C4H5N3O5 (P-1), -1.2% biaxial strain in the (001) plane
functional: SOGGA
remark: doubtful
direction-averaged hole mass m_h (harmonic mean): 3.705 mₑ

MgTi2TaO6 (R3), +1.6% biaxial strain in the (0001) plane, other dimensions held
functional: PBEsol
remark: doubtful: the average over energy may be far from the value at the Fermi level itself, and can even change the other way
DOS within ~0.2 eV of E_F: 0.471 states/eV per atom

Ga2Al3N3P2 (R3m, #160)
functional: SevenNet-0 (machine-learned potential)
remark: without LO-TO splitting
highest phonon wavenumber at q = 0 (without LO–TO splitting): 677 1/cm

RbBrF2 (R-3m, #166)
functional: RS-DDH
computed direct gap E_g,dir: 7.322 eV

ordered ScIr2Sn0.5Ge0.5 (P4/nmm, #129)
functional: r2SCAN
unit cell dimension a: 4.218 angstrom
unit cell dimension c: 14.23 angstrom
ρ_calc: 13.77 g cm⁻³
average nearest-neighbor distance: 2.737 angstrom

BaAs2H8 (C2/m, #12)
functional: LDA
computed direct gap E_g,dir: 1.533 eV

HfVNi4Si4 (Cmmm, #65)
functional: HSE03
computed VBM–CBM gap: 0.00 eV

BiSb (R3m)
functional: PET-MAD-S 1.6 (machine-learned potential)
elastic stiffness constant C44: 21.75 GPa
Voigt-Reuss-Hill Poisson ratio ν_VRH: 0.235
speed of sound (longitudinal, polycrystalline): 2.696 km s⁻¹
transverse elastic wave velocity in the polycrystal: 1.587 km s⁻¹
Debye temperature derived from elastic moduli: 161.1 K

SrCo2SiGe (I4mm, #107)
functional: HSE06
Voigt-Reuss-Hill Poisson ratio ν_VRH: 0.171
speed of sound (longitudinal, polycrystalline): 5.405 km s⁻¹
transverse elastic wave velocity in the polycrystal: 3.405 km s⁻¹
Debye temperature derived from elastic moduli: 435.9 K

Co2NiCuAl4 (Pmm2, #25)
functional: r2SCAN
bulk modulus: 176 GPa

Ag6Ge2O7 (P21, #4), uniaxially strained by -1% along [001]
functional: r2SCAN
elastic strain energy: 0.119 meV per atom
uniaxial normal stress (compression negative): -0.271 GPa

Pt2CuAl4 (C2/m), on the lattice of Ni2CuAl4
functional: MS-B86bl
DOS within ~0.2 eV of E_F: 0.275 states/eV per atom

Ni7Co (R-3m, #166)
functional: PBEsol
remark: doubtful: the cell is unstable against strain in DFT
elastic stiffness constant C11: 383.9 GPa
elastic stiffness constant C12: 183.6 GPa
elastic stiffness constant C13: 108.0 GPa
elastic stiffness constant C33: 460.8 GPa
elastic stiffness constant C44: 29.34 GPa

Rb2Pt3S4 (Fmmm), -3% biaxial strain in the (001) plane
functional: LDA
remark: doubtful
average electron effective mass: 0.80 mₑ

ordered Cd0.6Zn0.4Te (Cm, #8)
functional: MS-PBEl
computed VBM–CBM gap: 1.01 eV
experiment: Cd0.6Zn0.4Te (alloy, F-43m): band gap = 1.84 eV (film, 4.5 K, exciton photoluminescence plus binding energy)

Hf2WS2Se4 (P3m1), +2.4% uniaxial strain along [1-100], other dimensions held
functional: rev-vdW-DF2
computed VBM–CBM gap: 0.00 eV